Calculated properties

r2SCAN shifted to the HSE06 gap with spin–orbit coupling predicts that PbZnBr4 (space group I41/amd) has a long-wavelength limit of the optical refractive index n_∞ of 2.12, an electronic dielectric constant of 4.48, a refractive index at 589 nm of 2.24, a Δn(λ → ∞) of 0.002, a birefringence at 589 nm of 0.018 and a V_d of 11.
In experiments on Ti (P63/mmc), the C11 is 162.4 GPa (single crystal, 300 K), the C12 is 92 GPa (α, hexagonal close-packed, single crystal, 298 K, adiabatic), the C13 is 69 GPa (α, hexagonal close-packed, single crystal, 298 K, adiabatic), the C33 is 180.7 GPa (α, hexagonal close-packed, single crystal, 298 K, adiabatic) and the C44 is 46.7 GPa (hexagonal, single crystal, 293 K). r2SCAN gives alpha-Ti (space group P63/mmc) an elastic constant C11 of 190 GPa, an elastic constant C12 of 87.2 GPa, an elastic constant C13 of 76.4 GPa, an elastic constant C33 of 198 GPa and an elastic constant C44 of 52.2 GPa.
HSE06 gives BaAu2F12 (space group P-43m) a calculated band gap E_g of 3.58 eV.
r2SCAN gives Rb2Zn(N3)4 (space group Pca21) an effective mass of holes in the c direction of 13 m_0 and a hole effective mass along the a axis of 31 m_0.
r2SCAN predicts that Zr2TiRu5B2 (space group P4/mbm) has a lightness (L*) of 78, an a* of -1, a CIELAB yellow-blue coordinate b* of -2 and a C* value in CIELAB color space of 2.
r2SCAN gives Ti2AuAl (space group P4/mmm) an Al NQCC (absolute value) of 8.80 MHz and a position of the highest-frequency peak in the aluminum NQR spectrum of 2.64 MHz.
r2SCAN gives K2ZnGe2O6 (space group C2221) a Zn NQCC (absolute value) of 7.66 MHz, a position of the highest-frequency peak in the zinc NQR spectrum of 2.29 MHz, a principal component of the electric field gradient at the germanium site of -7.83 ×10²¹ V/m², an EFG asymmetry parameter η at the Ge site of 0.55, a Ge NQCC (absolute value) of 37.1 MHz and a position of the highest-frequency peak in the germanium NQR spectrum of 6.03 MHz.
r2SCAN predicts that V3Co5 (space group Cmmm) has an imaginary part of the interband dielectric function at 3 eV of 31 and an imaginary part of the interband dielectric function at 5 eV of 8.7.
r2SCAN predicts that Ac3Pt4Si2 (space group C2/m) has a DOS at the Fermi level of 0.55 per eV per atom.
r2SCAN+rVV10 gives GaSAt (space group P21/c) a principal component of the electric field gradient at the gallium site of 3.18 ×10²¹ V/m², an EFG asymmetry parameter η at the Ga site of 0.65, a Ga NQCC (absolute value) of 13.2 MHz, a position of the highest-frequency peak in the gallium NQR spectrum of 7.04 MHz, a principal component of the electric field gradient at the sulfur site of -8.75 ×10²¹ V/m² and an EFG asymmetry parameter η at the S site of 0.31.
r2SCAN gives VCoRuZn (space group F-43m) a real dielectric function ε_1(633 nm) of 11 and an imaginary part of the dielectric constant at a wavelength of 633 nm of 49.
r2SCAN predicts that La5Ag4Sn (space group P4/mmm) has a net spin moment of 0.07 μB/atom.